Within MACE-MPA-0 (machine-learned potential), hexagonal MnIrGe₂ (P6/mmm, hexagonal) is found to have a modulus of rigidity (Hill average) of 68.25 GPa, an isotropic Young's modulus in the Voigt–Reuss–Hill (VRH) scheme of 175.3 GPa, an elastic stiffness constant C11 of 253.0 GPa, an elastic stiffness constant C12 of 100.6 GPa, an elastic stiffness constant C13 of 69.05 GPa and an elastic stiffness constant C33 of 241.3 GPa.
zinc-blende InSb (F-43m) was studied in PBE+D4, where its cell volume per atom equals 35.0 Å³/atom. In the lab, it shows a volume of 33.98 Å³/atom (diffraction).
The (0001) surface of Ag2In3 (P-3m1) (11.7 Å film) was studied in r2SCAN+D4, where its work function Φ equals 4.27 eV.
A (001) thin film of LiI (thickness ≈ 15 Å, Ag substituted for the outermost Li) was studied in HSE06@PBE, where its VBM depth below vacuum equals 5.68 eV.
monoclinic WTeSe (Pm, monoclinic) was studied in r2SCAN+rVV10, where its ΔHf equals -0.32 eV atom⁻¹.
Within PBE0@PBE, a (001) slab of β-TaNO (7.7 Å slab) is found to have a VBM depth below vacuum of 7.94 eV.
The (001) surface of rutile VO2 (P42/mnm) (4.2 Å film) was studied in PET-OMat-S (machine-learned potential), where its surface energy per unit area equals 1.67 J/m^2.
A (100) slab of tetragonal LaFeSi (P4/nmm, tetragonal) (4.0 Å slab) was studied in r2SCAN+rVV10, where its magnetization M equals 0.34 μ_B/atom.
Within PBE+D3, cubic ordered K₀.₇₅Rb₀.₂₅CdCl₃ (Im3̄m, cubic) (remark: doubtful: it includes the strain energy of another functional's geometry) is found to have an enthalpy of mixing ΔH_mix from the Pm3̄m end members RbCdCl₃ and KCdCl₃ of -0.049 meV atom⁻¹.
A neutral Se-on-S antisite defect (Se_S) in 2H-MoSSe (24-atom simulation cell) was studied in rev-vdW-DF2, where its average outward relaxation of the first-neighbor shell around the defect equals 0.027 Å and its maximum host-atom displacement equals 0.027 Å.
2H-WSSe was studied in HSE06@PBE, where its calculated electronic band gap equals 1.37 eV. Experiment gives WSSe (P3m1) an optical gap of 1.9 eV (film, 1 layer, 0 K, photoluminescence).
The (11-20) surface of Ga2AlAs2Sb (P3m1) (4.2 Å film) was studied in PBE+D3(BJ), where its VBM depth below vacuum equals 5.20 eV.
Within GGA-PBEsol, cubic Si₂GeN₄ (Fd3̄m, cubic) is found to have a cell volume per atom of 8.9 Å³/atom.
Within PET-MAD-S 1.6 (machine-learned potential), D03 Cu₃Al is found to have a cell volume per atom of 12.0 Å³/atom.
Within HSE06@PBE, Pb5S4Te (I4/m) is found to have a calculated maximum gap around the Fermi energy of 0.579 eV and a calculated E_LUMO − E_HOMO of 0.579 eV.
Within GGA-PBEsol, tetragonal SeS (P4/mmm, tetragonal) is found to have an electronic density of states near the Fermi level (within about 0.4 eV) of 0.498 states/eV per atom.